AcTcGe3 (space group Pm-3n) by r²SCAN => shear modulus 30 GPa, Young's modulus 81 GPa
Ti3Ge2N2 (space group P63/mmc) by r²SCAN => shear modulus 102 GPa, Young's modulus 258 GPa
Cs2SnTeS4 (space group I4/mcm) by r2SCAN+rVV10 => mean surface energy of the equilibrium shape 0.34 J/m², share of the equilibrium shape on its main form of face 30 %, flatness of the equilibrium shape 1, elongation of the equilibrium shape 1.64, sphericity of the equilibrium shape 0.92, formation energy of a 5 nm particle -0.769 eV per atom
Cs3ThRu4Si2P2 (space group P4/nmm) by r2SCAN+rVV10 => density 4.68 g/cm³, energy above competing phases 12 meV/atom, cohesive energy 5.08 eV/atom, states at Fermi level 0.50 per eV per atom
Tm4Si2O7S3 (space group I4_1/amd) by r²SCAN => density 7.02 g/cm³, energy above competing phases 17 meV/atom [experiment: density = 6.942 g/cm³ (calculated from X-ray cell)]
Li3BaCaPN4 (space group P2_1) by r²SCAN => electronic permittivity 4.86, lowest optical vibration at Γ 76 cm⁻¹, highest vibration at Γ, with the longitudinal shift 926 cm⁻¹
Ho3CuSiSe7 (space group P63) by r²SCAN (remark: 4f moments left out) => magnetic moment 0.00 μB/atom
ScNi2 (space group Fd-3m), (210) surface, no spin by r²SCAN => surface energy 2.12 J/m2
Hf9TiSnO21 (space group P-1) by r²SCAN => shear modulus 86 GPa, Young's modulus 222 GPa
monoclinic Gd2O3 by HSE => calculated band gap 5.29 eV [experiment: optical gap = 5.1 eV (roughly, at an unstated temperature, by electron energy-loss spectroscopy, on a thinned polycrystal)]
Cs2La2S3 (space group R-3m) by r2SCAN+rVV10 => volume 36.7 Å³/atom
ZnInGaP4H4 (space group P-42_1m) by HSE06 with spin-orbit coupling where it matters, at 300 K => density-of-states mass of the holes in HSE06 2.26 mₑ
CoMn7O8 (space group F-43m), (110) surface by RPBE => adsorption energy of O by RPBE 0.15 eV, adsorption energy of CO by RPBE -0.89 eV, adsorption energy of O less that of CO by RPBE 1.04 eV
Cs3Al11O18 (space group P21/m) by HSE => calculated band gap 5.06 eV
Ge7S3 (space group P-3) by HSE => magnetic moment 0.00 μB/atom
Ti2Mo2SnC3 (space group P63/mmc) by r²SCAN => volume 12.3 Å³/atom